First-principles data

compound	space group	case	method	remark	bulk modulus [GPa]	lab value
galena (PbS)	Fm-3m	-	SevenNet-0 (machine-learned potential)	-	50	bulk modulus = 62.2 GPa (galena, single crystal, 298 K, from single-crystal elastic constants)
VTiO4	Pmc2_1	-	SevenNet-0 (machine-learned potential)	-	66	-
Zr3GeO8	Immm	-	SevenNet-l3i5 (machine-learned potential)	-	193	-
NbP	P63/mmc	-	PET-OMAD-S (machine-learned potential)	-	179	NbP (I41md): bulk modulus = 207 GPa (synchrotron XRD in a diamond anvil cell)
B2NP	P3m1	-	PBEsol	-	218	-
hexagonal CdS	-	-	PBE	-	54	bulk modulus = 59 GPa (hexagonal, polycrystal, 293 K)
Cd5HgTe6	P3m1	-	MACE-MPA-0 (machine-learned potential)	-	33	-
Ni4GeSi3	Pm	-	PET-OMat-S (machine-learned potential)	-	156	-
LiSbTe2	R-3m	-	MACE-MPA-0 (machine-learned potential)	-	28	-
low cristobalite (SiO2)	-	-	Vashishta (force field)	-	23	bulk modulus = 16.4 GPa (α-cristobalite, 298 K, adiabatic, Voigt-Reuss-Hill average)
Zr2AlTlO6	Amm2	-	SevenNet-0 (machine-learned potential)	-	46	-
rock-salt VN	Fm-3m	-	PET-OMat-S (machine-learned potential)	-	283	VN (B1, Fm-3m): bulk modulus = 268 GPa (film on MgO substrate, may not reflect bulk value)
HfVMnOs	F-43m	-	SevenNet-0 (machine-learned potential)	-	170	-
SiP	C2/m	lattice fixed to that of GeP	rVV10	-	29	-
Te-I	-	-	PBE	-	21	bulk modulus = 23 GPa (298 K, isothermal)
antiperovskite Rb3AuO	Pm-3m	-	SevenNet-0 (machine-learned potential)	-	20	-
YGa2	P6/mmm	-	MACE-MPA-0 (machine-learned potential)	-	74	-
Cu	Fm-3m	-	PBE	-	152	bulk modulus = 139 GPa (single crystal, from elastic constants)
Zn4S2SeTe	P3m1	-	Stillinger-Weber (force field)	-	95	-
ZrGeO4	R-3m	-	MACE-MPA-0 (machine-learned potential)	doubtful: it relaxed to a cell whose proportions differ from the given one's by over 8%	212	ZrGeO4 (I41/a): bulk modulus = 238 GPa (high-pressure angle-dispersive powder X-ray diffraction)
Ga4PAs2Sb	Cm	-	PBEsol	-	65	-
Al3In2P5	R3m	-	PET-OMat-S (machine-learned potential)	-	72	-
sudovikovite (PtSe2)	-	-	vdW-DF-C09	-	64	-
TaC	P63/mmc	started as NiAs type	revPBE	-	296	TaC (Fm-3m): bulk modulus = 330 GPa (298 K, isothermal)